{"formula": "Li2 O1", "sg": "R-3m", "case": "Cd_Li, doped at 1 in 16, biaxially strained by +1.6% in the (111) plane", "xc": "r2SCAN+D3(BJ)", "calculated largest spacing between adjacent energy levels near the Fermi level [eV]": 2.757, "calculated HOMO-LUMO energy gap ΔEHL [eV]": 0.000, "expt.": "undoped Li2 O1 (Fm-3m): band gap = 8.0 eV"}
{"formula": "WS2", "case": "neutral W vacancy in a sheet, 36-atom cell", "xc": "LDA", "calculated largest spacing between adjacent energy levels near the Fermi level [eV]": 0.856, "calculated HOMO-LUMO energy gap ΔEHL [eV]": 0.138}
{"formula": "ordered Sn0.2Si0.8C", "sg": "Cm", "case": "N_C (site 5 of 5), 1-in-15 replacement", "xc": "LDA", "calculated largest spacing between adjacent energy levels near the Fermi level [eV]": 0.934, "calculated HOMO-LUMO energy gap ΔEHL [eV]": 0.000}
{"formula": "ordered In0.5Ga1.5O3", "sg": "Cm", "xc": "r2SCAN", "calculated largest spacing between adjacent energy levels near the Fermi level [eV]": 2.596, "calculated HOMO-LUMO energy gap ΔEHL [eV]": 2.596, "expt.": "In0.5Ga1.5O3 (alloy): band gap = 4.55 eV (PLD film)"}
{"formula": "K1 Li1 O6 Ta2", "sg": "R3", "case": "neutral Li_Ta (site 1 of 2), simulation box of 30 atoms", "xc": "PBEsol", "calculated largest spacing between adjacent energy levels near the Fermi level [eV]": 2.065, "calculated HOMO-LUMO energy gap ΔEHL [eV]": 0.000}
{"formula": "ordered In0.25Al0.75As", "sg": "Cm", "case": "Zn_Al (site 1 of 3), doped with 8.33% zinc", "xc": "PBEsol", "calculated largest spacing between adjacent energy levels near the Fermi level [eV]": 1.135, "calculated HOMO-LUMO energy gap ΔEHL [eV]": 0.000}
{"formula": "Cd1 Mg5 O6", "sg": "C2/m", "xc": "PBE0", "calculated largest spacing between adjacent energy levels near the Fermi level [eV]": 5.324, "calculated HOMO-LUMO energy gap ΔEHL [eV]": 5.324}
{"formula": "Al1 As3 Ga2", "sg": "Cm", "xc": "HSE06", "calculated largest spacing between adjacent energy levels near the Fermi level [eV]": 1.580, "calculated HOMO-LUMO energy gap ΔEHL [eV]": 1.580}
{"formula": "O2 Si1", "sg": "C2", "case": "neutral V_Si (site 1 of 3), simulation box of 24 atoms", "xc": "rSCAN", "calculated largest spacing between adjacent energy levels near the Fermi level [eV]": 3.777, "calculated HOMO-LUMO energy gap ΔEHL [eV]": 0.746, "expt.": "undoped O2 Si1 (phase not stated): band gap = 9.0 eV (indirect)"}
{"formula": "Hg1 Te1", "sg": "P3_221", "case": "Zn_Hg, 1-in-12 replacement", "xc": "HSE06@PBE", "calculated largest spacing between adjacent energy levels near the Fermi level [eV]": 1.082, "calculated HOMO-LUMO energy gap ΔEHL [eV]": 1.082, "expt.": "undoped Hg1 Te1 (phase not stated): band gap = 0.0 eV (zero-gap material)"}
{"formula": "Be1 S3 Se1 Zn3", "sg": "P3m1", "xc": "PBE", "calculated largest spacing between adjacent energy levels near the Fermi level [eV]": 2.062, "calculated HOMO-LUMO energy gap ΔEHL [eV]": 2.062}
{"formula": "Ge3 S4 Se4 Si1", "sg": "P1", "case": "neutral V_Ge (site 2 of 3), simulation box of 36 atoms", "xc": "r2SCAN0", "calculated largest spacing between adjacent energy levels near the Fermi level [eV]": 2.333, "calculated HOMO-LUMO energy gap ΔEHL [eV]": 2.333}
{"formula": "wurtzite MgO", "sg": "P6_3mc", "case": "N_O, doped with 2.78% nitrogen", "xc": "PBEsol+D3(BJ)", "calculated largest spacing between adjacent energy levels near the Fermi level [eV]": 2.113, "calculated HOMO-LUMO energy gap ΔEHL [eV]": 0.453, "expt.": "undoped MgO (rock-salt, Fm-3m): band gap = 7.8 eV (approximate)"}
{"formula": "ordered Cd0.75Zn0.25Se", "sg": "P-43m", "case": "Ag_Zn, 1-in-4 replacement", "xc": "PBE", "calculated largest spacing between adjacent energy levels near the Fermi level [eV]": 0.603, "calculated HOMO-LUMO energy gap ΔEHL [eV]": 0.000}
{"formula": "C1 Cs1 N1 S1", "sg": "Pnma", "xc": "HSE06", "calculated largest spacing between adjacent energy levels near the Fermi level [eV]": 5.528, "calculated HOMO-LUMO energy gap ΔEHL [eV]": 5.528}
{"formula": "Mo3 S1 Se3 Te2", "case": "2D form", "xc": "HSE06@PBE", "calculated largest spacing between adjacent energy levels near the Fermi level [eV]": 2.045, "calculated HOMO-LUMO energy gap ΔEHL [eV]": 2.045}
{"formula": "ordered Al1.5In0.5O3", "sg": "R3", "xc": "PBE0@PBE", "calculated largest spacing between adjacent energy levels near the Fermi level [eV]": 6.239, "calculated HOMO-LUMO energy gap ΔEHL [eV]": 6.239}
{"formula": "Ge3Si3N8", "sg": "R3", "case": "C substituting for N (next to 3 Si), 1 in 16", "xc": "HSE06@PBE", "calculated largest spacing between adjacent energy levels near the Fermi level [eV]": 2.201, "calculated HOMO-LUMO energy gap ΔEHL [eV]": 2.201, "total spin moment per cell [μB]": 1, "largest local magnetic moment (spin contribution) [μB]": 0.220}
{"formula": "ordered Mg0.375Zn0.625O", "sg": "Pm", "xc": "PBEsol", "calculated largest spacing between adjacent energy levels near the Fermi level [eV]": 1.503, "calculated HOMO-LUMO energy gap ΔEHL [eV]": 1.503}
{"formula": "Ge6 S1 Te5", "sg": "P1", "xc": "mBJ", "remark": "doubtful: the k-mesh, or the interpolation on it, may be too coarse", "calculated largest spacing between adjacent energy levels near the Fermi level [eV]": 0.595, "calculated HOMO-LUMO energy gap ΔEHL [eV]": 0.595}
{"formula": "Pd1 Sn1 Th1", "sg": "F-43m", "xc": "r2SCAN", "calculated largest spacing between adjacent energy levels near the Fermi level [eV]": 0.433, "calculated HOMO-LUMO energy gap ΔEHL [eV]": 0.433}
{"formula": "Hf2N2S", "sg": "Immm", "case": "neutral S vacancy, 25-atom cell", "xc": "PBE0@PBE", "remark": "doubtful", "calculated largest spacing between adjacent energy levels near the Fermi level [eV]": 1.798}
{"formula": "ilmenite-type ZnSnO3", "sg": "R-3", "case": "In_Sn, 1-in-8 replacement", "xc": "PBE+D3(BJ)", "calculated largest spacing between adjacent energy levels near the Fermi level [eV]": 1.273, "calculated HOMO-LUMO energy gap ΔEHL [eV]": 0.000, "expt.": "undoped ZnSnO3 (R-3): band gap = 3.7 eV (powder, optical absorption)"}
{"formula": "AuCuO", "sg": "Cmme", "case": "Pb substituting for Cu, 1 in 8", "xc": "PBEsol", "calculated largest spacing between adjacent energy levels near the Fermi level [eV]": 0.398, "calculated HOMO-LUMO energy gap ΔEHL [eV]": 0.000}